At the PBE level, AlB2-type niobium diboride (P6/mmm, hexagonal) shows a density of electronic states g(E) within roughly 0.4 eV on either side of the Fermi level of 0.316 states/eV per atom.

At the PBEsol level, In2GaPAs2 (Cm) (remark: without LO-TO splitting) shows a highest phonon wavenumber at q = 0 (without LO–TO splitting) of 339 cm-1.

According to r²SCAN, the 2H-indium(III) arsenide (11-20) surface (4.3 Å film) has an E_vac − E_CBM of 3.47 eV. Measurements on InAs (F-43m) find an electron affinity of 4.9 eV.

According to r²SCAN, ordered W0.5Mo0.5N (P-6m2, hexagonal) has an a-axis lattice constant of 2.864 Å and a lattice constant c of 5.749 Å.

At the PET-OMAD-S (machine-learned potential) level, InGa6As2Sb5 (R3m) shows a G_VRH of 26.54 GPa, an E_VRH of 67.82 GPa, an elastic stiffness constant C11 of 91.68 GPa, an elastic stiffness constant C12 of 33.17 GPa, an elastic stiffness constant C13 of 27.05 GPa and an elastic stiffness constant C33 of 99.71 GPa.

At the PBEsol level, a neutral native aluminum interstitial in In5AlAs6 (Cm, monoclinic) (36-atom cell, from the pure elements) shows a ΔEf of 2.47 eV.

According to PBE, a neutral O vacancy (next to 1 Al) in In2GaAlO6 (P-6m2) (30-atom cell, from the pure elements) has a ΔEf of 4.44 eV.

At the r²SCAN level, a (100) film of ordered W0.5Mo0.5Si2 (about 8 Å thick ({001} on the underlying tetragonal axes)) shows a WF of 4.60 eV.

According to PET-OMat-S (machine-learned potential), IrCu5 (C2/m) has an average volume per atom of 12.4 A^3/atom.

According to PBE, Ga substituting for Al in Nb3AlC2 (P63/mmc) (16.7% Ga) (remark: doubtful: differences from other cells or methods may come from unequal k-meshes, smearings or other settings) has an a-axis lattice constant of 3.120 Å, a lattice constant c of 19.20 Å, a doped-site bond distance d_avg, averaged over the 12 nearest neighbours of 2.995 Å and a change in cell volume per atom of -0.141 %.

At the HSE06 level, the elemental silicon (001) surface (5.4 Å film, hydrogen-capped) shows a calculated lowest direct band-gap energy E_dir of 2.771 eV. Experiment gives bulk Si (Fd-3m) a smallest direct gap of 3.4 eV (298 K, at Γ).

According to RPBE, the (110) surface of NaBS2 (P21/c) (8.5 Å film) (remark: doubtful: it includes the strain energy of another functional's geometry) has a surface energy per unit area of 0.24 J/m2.

According to r²SCAN, ScIn4AlN6 (Pm, monoclinic) (remark: doubtful) has a hole effective mass (harmonic mean over directions) of 0.478 m_e.

According to HSE06, the iron sulfarsenide (010) surface (P21/c, monoclinic) (8.4 Å film) (remark: doubtful: the step to a band edge, which was taken from another method's bands, may not hold here) has a calculated lowest direct band-gap energy E_dir of 1.023 eV. In experiments on bulk FeAsS (P21/c), the band gap is 0.78 eV.

According to PBE+D3(BJ), Sb substituting for Nb in NbWS2Se2 (P-6m2) (1 in 4) has a density of electronic states g(E) within roughly 0.4 eV on either side of the Fermi level of 0.239 states/eV per atom.

At the PET-OMat-S (machine-learned potential) level, the Cu3Au-type Ni3Pt (111) surface (6.2 Å film) shows a surface energy per unit area of 1.85 J/m2.